First-principles data

According to r2SCAN, Cr2Ni3 (I4/mmm, no. 139) (on the lattice of Cr2Rh3) has a N(E) within ~0.2 eV of EF of 1.467 states/eV per atom.

At the MS0 level, Y2ZnSb4 (P-4m2, no. 115) shows a formation energy from the elements of -0.7 eV/atom.

According to TPSS, Ca4TaNbO9 (P3c1, no. 158) (remark: doubtful: it includes the strain energy of another functional's geometry) has a formation energy from the elements of -3.1 eV/atom.

According to SCAN, inverse perovskite Ti3InN has a theoretical bandgap energy of 0.0 eV.

According to optB86b-vdW, Ru7Co (Fm-3m) has a formation energy from the elements of 0.1 eV/atom.

Experiment gives unstrained Hf2SSe3 (alloy, P-3m1) a band gap of 1.35 eV (300 K, optical absorption edge). According to r2SCAN, Hf2SSe3 (P3m1, no. 156) (-3% biaxial strain in the (0001) plane, other dimensions held) has a theoretical bandgap energy of 0.3 eV.

According to PET-OMat-S (machine-learned potential), Sc5RhAu4 (P4/mmm, no. 123) (remark: without LO-TO splitting) has a highest optical phonon frequency at Γ of 272 1/cm.

According to PBEsol, Co7Au (Fm-3m, no. 225) (on the lattice of Co7Cu) (remark: doubtful: two programs disagree under PBEsol) has a C11 of 405.0 GPa, a C12 of 264.7 GPa and a VRH Poisson's ratio of 0.316.

According to r²SCAN+rVV10, Mn2Cl2BrI (Cm, no. 8) (spins up-up-down) has a total magnetic moment per atom of 0.6 μB/atom.

At the r2SCAN level, Sr2RhCdN (P4/mmm) (+2% uniaxial strain along [001]) shows a mean ε_trans of -0.609 %.

At the sX-LDA level, Sn2GeS6 (P-3m1) shows a theoretical minimum direct band gap of 1.480 eV.

According to MACE-MPA-0 (machine-learned potential), NaHg2GaO4 (I-42m) has a lowest ω_opt(Γ) (< 0 if imaginary) of 33.95 1/cm.

At the r2SCAN level, Hg3Zn5S5Se3 (P3m1, no. 156) (+1% biaxial strain in the (0001) plane, other dimensions held) shows a ΔE vs. the undeformed cell of 1.836 meV per atom and an average in-plane stress (tensile positive) of 1.346 GPa.

According to TPSSh, InGaAlSb3 (Cm, no. 8) (-1.5% uniaxial strain along [001]) (remark: doubtful: the k-mesh, or the interpolation on it, may be too coarse) has a theoretical minimum direct band gap of 0.918 eV.

At the HSE06 level, NaAuTeSe2 (C2/c, no. 15) shows a conduction-band effective mass of 0.28 m_e.

At the LAK level, Cu2Bi (P63/mmc) (remark: doubtful: it includes the strain energy of another functional's geometry) shows a formation energy from the elements of 0.5 eV/atom.